Benchmark for C6H14F2N2O10Sn2 (P-1)

### Volume
| source | value | notes |
|---|---|---|
| r2SCAN+rVV10 | 9.352 Å³/atom | calculated |
| rVV10 | 9.664 Å³/atom | calculated |
| lab | 9.83 Å³/atom | diffraction |